| compound | symmetry | system | lab value | method | remark | result |
|---|---|---|---|---|---|---|
| trigonal MoVSSe3 | P3m1, #156 | (0001) plane strained biaxially by +2% | - | PBEsol | - | magnetic moment 0.11 μB/atom |
| monoclinic Ti2VCN2 | C2/m, #12 | ordered variant in C2/m | - | PET-MAD-S 1.6 (machine-learned potential) | - | shear modulus (Hill average) 155.9 GPa; Young's modulus (Hill average) 392.2 GPa; highest zone-centre vibration of the computed cell 654.3 cm⁻¹; energy relative to the Immm order -12.18 meV/atom; Poisson's ratio (Hill average) 0.258; longitudinal speed of sound in a polycrystal 9.339 km/s |
| monoclinic Sb4S2TeSeI4 | Pm, #6 | +1.2% shear deformation between [010] and [100] | - | HSE06@PBE | - | theoretical band gap 1.65 eV |
| trigonal Co2Ni6Si3Ge | P3m1, #156 | under an applied pressure of 10 GPa | - | PBE | - | density of states within about 0.4 eV of the Fermi level 0.603 states/eV per atom |
| pyrargyrite Ag3SbS3 | R3c, #161 | +2.4% (0001) biaxial strain, out-of-plane dimension fixed | - | LDA | - | hole mass (harmonic mean over directions) 0.449 m_e; energy relative to the unstrained cell 5.805 meV/atom; mean in-plane stress, positive in tension 1.794 GPa |
| trigonal TaSiC2 | P3m1, #156 | +1.5% (0001) biaxial strain, out-of-plane dimension fixed | - | r2SCAN+SOC | doubtful | density of states within about 0.4 eV of the Fermi level 0.173 states/eV per atom |
| rock-salt SrO | - | under an applied pressure of 8 GPa | SrO (NaCl type, Fm-3m) at ambient pressure: smallest direct gap = 5.79 eV (single crystal, 2 K, direct gap at X point) | PBEsol | - | theoretical smallest direct gap 3.203 eV |
| monoclinic HfTiSi2 | P21/m, #11 | uniaxially strained by -1.6% along [001] | - | PBEsol | - | longest distance from Ti to its first shell of neighbours 2.808 Å; mean transverse strain 0.464 % |
| trigonal Cs2NaI3 | P-3m1, #164 | - | - | PBEsol | - | formation energy -1.58 eV/atom |
| tetragonal Sr2TiSnO6 | I4/m, #87 | uniaxially strained by -0.8% along [100] | - | rigid-ion Morse (force field) | doubtful: this method may have relaxed the cell to another structure than the given one | energy relative to the unstrained cell 0.610 meV/atom; uniaxial stress, positive in tension -1.916 GPa |
| orthorhombic Al3NPAs | Imm2, #44 | - | - | r²SCAN | without LO-TO splitting | highest zone-center phonon 535 cm-1 |
| orthorhombic Li2Ca2PAs | Pmm2, #25 | - | - | PBE | - | volume 20.9 Å³/atom |
| monoclinic SnSi5C6 | Pm, #6 | - | - | GFN1-xTB (tight binding) | - | hole mass (harmonic mean over directions) 0.894 m_e; shear modulus (Hill average) 124.2 GPa; Young's modulus (Hill average) 307.8 GPa |
| orthorhombic Cd2MgZnTe4 | P2221, #17 | - | - | PBE0@PBE | - | theoretical band gap 2.74 eV |
| β-quartz SiO2 | - | uniaxially strained by +2% along [0001] | - | TPSS | doubtful | hole mass (harmonic mean over directions) 2.572 m_e |
| hexagonal Co2OS | P-6m2, #187 | under an applied pressure of 10 GPa | - | WC | - | mean Fermi velocity 1.984 10⁵ m/s |
| hexagonal VNbC2 | P-6, #174 | same cell size and shape as TaNbC2 | - | r²SCAN | - | density of states within about 0.4 eV of the Fermi level 0.597 states/eV per atom |
| In2GaAl3S9 | - | freestanding sheet, same cell size and shape as In2GaSb3S9 | - | HSEsol | doubtful | ionization potential 7.46 eV |
| tetragonal SrFe2Bi2 | I4/mmm, #139 | - | - | PBEsol | - | magnetic moment 0.99 μB/atom |
| rhombohedral InAlO3 | R3m, #160 | (11-20) plane strained biaxially by -3% | - | r2SCAN+rVV10 | - | electron effective mass 0.29 m_e |
| orthorhombic Al2AsSb | Pmn21, #31 | uniaxially strained by -3% along [010] | - | GLLB-SC | - | hole mass (harmonic mean over directions) 0.338 m_e |
| zinc-blende SnGe | - | - | - | r²SCAN | - | volume 28.8 Å³/atom |
| rhombohedral ZnZrH6 | R-3m, #166 | - | - | vdW-DF2 | - | theoretical band gap 0.00 eV |
| orthorhombic HfNbGe4 | F222, #22 | (001) plane strained biaxially by -1.5% | - | PBE | - | lattice constant a 5.084 Å; lattice constant b 8.700 Å; lattice constant c 9.113 Å; density 9.260 g/cm³; mean distance to the nearest neighbour 2.696 Å; shortest distance from Ge to its first shell of neighbours 2.683 Å |
| trigonal WMoN2 | P3m1, #156 | ordered, space group P3m1, 6% unlike pairs | - | PET-OMAD-S (machine-learned potential) | - | formation energy -0.50 eV/atom |
| hexagonal ScMn6Sn6 | P6/mmm, #191 | - | ordered moment = 2.19 μB (for Mn, 2 K, neutron diffraction) | LDA | - | density of states within about 0.4 eV of the Fermi level 0.656 states/eV per atom; spin polarisation near the Fermi level -9.12 %; largest spin moment on one atom 2.191 μB |
| Li8SnO6 | R-3 | -2% biaxial strain in the (10-10) plane | - | PET-OMat-S (machine-learned potential) | - | energy relative to the unstrained cell 4.375 meV/atom; mean in-plane stress, positive in tension -4.001 GPa |
| Ag5CuSn2 | Pmm2 | - | - | PBEsol | doubtful: it includes the strain energy of another functional's geometry | formation energy -0.01 eV/atom |
| trigonal ReMoSe2S2 | P3m1, #156 | - | - | PBE | doubtful: it includes the strain energy of another functional's geometry | formation energy -0.46 eV/atom |
| monoclinic PbCd4Te5 | C2/m, #12 | - | - | SevenNet-l3i5 (machine-learned potential) | - | formation energy -0.32 eV/atom |
| monoclinic SrTaNb2C6 | Cm, #8 | (010) plane strained biaxially by -1.2% | - | PET-MAD-S 1.6 (machine-learned potential) | - | energy relative to the unstrained cell 2.749 meV/atom; mean in-plane stress, positive in tension -3.039 GPa |
| rhombohedral Zn2SeTe | R3m, #160 | - | - | r²SCAN | - | volume 25.4 Å³/atom |